PBE+D3(BJ) run on B1 muriate of potash, (001) facet, film 12.4 angstroms in thickness finished: calculated smallest valence-to-conduction band gap at the same k-point = 5.054 eV; vs measured: bulk KCl (Fm-3m): band gap = 8.7 eV
DFT-r2SCAN run on Nb2O5 (niobia) (space group #59), (010) facet, film 19.3 angstroms in thickness finished: calculated smallest valence-to-conduction band gap at the same k-point = 2.221 eV; vs measured: bulk Nb2O5 (orthorhombic, Pbam): band gap = 3.5 eV
revPBE run on tetragonal hafnium dioxide, (100) facet, film 3.6 angstroms in thickness finished: calculated smallest valence-to-conduction band gap at the same k-point = 4.034 eV; vs measured: bulk HfO2 (monoclinic, P21/c): smallest direct gap = 5.61 eV (powder, 300 K, diffuse reflectance)
DFT-HSE06 run on tiemannite (mercury(II) selenide), (110) facet, film 13.0 angstroms in thickness finished: calculated smallest valence-to-conduction band gap at the same k-point = 0.931 eV; vs measured: bulk HgSe (F-43m): band gap = 0.0 eV (zero-gap material)
PBE+D3(BJ) run on InS (indium(II) sulfide) (space group #187), nanosheet, 2L finished: calculated smallest valence-to-conduction band gap at the same k-point = 1.451 eV; vs measured: bulk InS (orthorhombic, Pnnm): smallest direct gap = 2.58 eV (single crystal, 10 K, optical absorption)
LDA (VWN) run on MgZnCl4 (space group C2/m), sheet, 2 layers finished: calculated smallest valence-to-conduction band gap at the same k-point = 4.308 eV
PBE0@PBE run on Rb2CO3 (dirubidium carbonate) (space group #193), (10-11) facet, film 6.1 angstroms in thickness finished: calculated smallest valence-to-conduction band gap at the same k-point = 4.499 eV
PBE0@PBE run on rock-salt RbCl (space group Fm-3m) finished: calculated smallest valence-to-conduction band gap at the same k-point = 7.102 eV; vs measured: band gap = 8.2 eV (NaCl type)